Calculated properties

When LaY3 in P-6m2 is calculated with rev-vdW-DF2, the density of electronic states g(E) within roughly 0.2 eV on either side of the Fermi level is 1.874 states/eV per atom and the average Fermi velocity is 2.260 10⁵ m/s.

When BaPdAgGa in R3m is calculated with TPSS, the density of electronic states g(E) within roughly 0.2 eV on either side of the Fermi level is 0.589 states/eV per atom and the average Fermi velocity is 5.204 10⁵ m/s.

We ran r2SCAN on InGaPAs in P2221 and found that its mean atomic volume is 24.2 Å3/atom.

When Zr2Ti3Al in R-3m is calculated with r2SCAN, the crystallographic density Dx is 5.109 g/cc, the mean nearest-neighbour distance is 2.847 angstrom, the unit-cell edge length a is 5.355 angstrom, the c is 13.86 angstrom and the ⟨d⟩ from the Ti site to its 12 NNs is 2.967 angstrom.

Experiment gives NiTiO3 (R-3) a volume of 10.08 Å³/atom (diffraction). When ilmenite NiTiO3 is calculated with r2SCAN+rVV10 (remark: not the ground state), the mean atomic volume is 9.9 Å3/atom.

We ran HISS on Ge5SSe2Te2 in R3m (remark: doubtful: it relaxed to a cell whose proportions differ from the given one's by over 8%) and found that its calculated direct gap Eg,dir is 1.213 eV.

We ran HSE06 on CsLiI2 in P4/nmm and found that its calculated energy gap is 4.70 eV.

We ran PBEsol on RbCa2Cl5 in Immm (strained +1.2% in shear between [010] and [100]) and found that its strain energy per atom is 0.090 meV per atom and its shear component of the stress tensor is 0.092 GPa.

We ran PBEsol on HSE06 bands + spin-orbit coupling on SiGe in Pmma ((010) biaxial strain, ε = +3%) (remark: doubtful) and found that its mean mobility of electrons over crystal directions at room temperature is 42170 cm2/V·s, its 300 K electron mobility averaged within the strain plane is 55170 cm2/V·s, its directionally averaged hole mobility at room temperature is 2863 cm2/V·s, its hole mobility at room temperature averaged over directions in the strained plane is 1112 cm2/V·s and its μp normal to the strained plane at room temperature is 6366 cm2/V·s.

When Ti4N3 in Cmmm (under uniaxial strain of -0.75% in the [010] direction) is calculated with HSEsol, the mean atomic volume is 10.3 Å3/atom.

We ran HSE06 on SrZrAu2 in P4/mmm and found that its c13 is 48.12 GPa, its c33 is 140.1 GPa, its c44 is 25.76 GPa, its Poisson's ratio (Voigt–Reuss–Hill average) is 0.335, its vL (polycrystal) is 3.379 km s⁻¹ and its polycrystalline transverse sound velocity is 1.681 km s⁻¹.

We ran PET-MAD-S 1.6 (machine-learned potential) on Be2CdZnSe4 in Amm2 and found that its compression modulus is 63 GPa.

Experiment gives unstrained Ge (Fd-3m) a volume of 22.64 Å³/atom (298 K, diffraction). When 4H-Ge in P63/mmc (under uniaxial strain of -1.6% in the [11-20] direction) is calculated with PET-OMat-S (machine-learned potential), the mean atomic volume is 23.7 Å3/atom.

We ran r2SCAN on Zn2SnO4 in Cmmm and found that its calculated energy gap is 1.33 eV.

When In2Ga2PSb3 in P3m1 (under uniaxial strain of -1.6% in the [0001] direction) is calculated with PET-OMAD-S (machine-learned potential), the lowest q = 0 optical phonon frequency ν_opt (minus sign if imaginary) is 24.94 cm-1.

When Ti2MoZr6N3 in C2/m (-2% uniaxial strain along [010]) is calculated with r2SCAN (remark: without LO-TO splitting), the maximum zone-center phonon frequency (no LO-TO splitting) is 673 cm-1.